Task: estimate the r2SCAN result for the (11$\bar{2}$0) facet of LaCrAs$_{2}$ (lanthanum chromium arsenide) (space group R$\bar{3}$m, no. 166) (thickness t = 6.0 Å).
Answer: WF 3.62 eV

Q: What does PBEsol give for the (11-20) surface of ScNbC2 (space group P63/mmc) (4.8 Å film)?
A: The WF is 3.56 eV.

Experimentally, TiTe2 (1T-CdI2 type, P-3m1) has a work function of 5.5 eV ((001) face, very-low-energy electron diffraction).
Q: What does HSE12s+SOC give for a two-dimensional crystal of titanium ditelluride (TiTe$_{2}$) (space group P6$_{3}$mc, no. 186) (4 layers thick) (remark: doubtful: the result may have an error that comes from the set-up or the analysis)?
A: The WF is 4.76 eV.

Task: estimate the LDA result for the (110) surface of Y5IrZn4 (space group P4/mmm) (9.9 Å film).
Answer: WF 3.02 eV

Task: estimate the HISS result for a (11$\bar{2}$0) slab of palladium diselenide (PdSe$_{2}$) (around 8 angstroms thick, outermost palladium swapped out for tin) (remark: doubtful).
Answer: WF 4.40 eV

Q: What does HSE06 give for the (110) surface of MnP-type PdGe (space group Pnma) (9.1 Å film)?
A: The WF is 4.43 eV.

Task: estimate the PBEsol result for the (100) facet of YPd$_{2}$Zn$_{4}$ intermetallic (space group P4$_{2}$/mnm, no. 136) (thickness t = 11.0 Å).
Answer: WF 4.21 eV

Task: estimate the PBEsol result for the (110) facet of CoAu$_{5}$ intermetallic (space group P4/mmm, no. 123) (thickness t = 8.1 Å).
Answer: WF 5.18 eV

Q: What does HSE06 give for the (001) facet of RhNi$_{5}$Cu$_{6}$ intermetallic (space group P2/m, no. 10) (thickness t = 18.4 Å) (remark: doubtful)?
A: The WF is 4.76 eV.

Q: What does r2SCAN give for the (0001) facet of Au$_{2}$Cu$_{3}$ intermetallic (space group R$\bar{3}$m, no. 166) (thickness t = 3.6 Å) (remark: doubtful: the k-mesh, or the interpolation on it, may be too coarse)?
A: The WF is 5.18 eV.

Q: What does PBEsol give for the (110) facet of Ta$_{5}$Rh intermetallic (space group P4/mmm, no. 123) (thickness t = 9.2 Å)?
A: The WF is 4.68 eV.

Q: What does vdW-DF-cx give for the (110) surface of Ti2NbIn (space group Fm-3m) (11.6 Å film)?
A: The WF is 4.48 eV.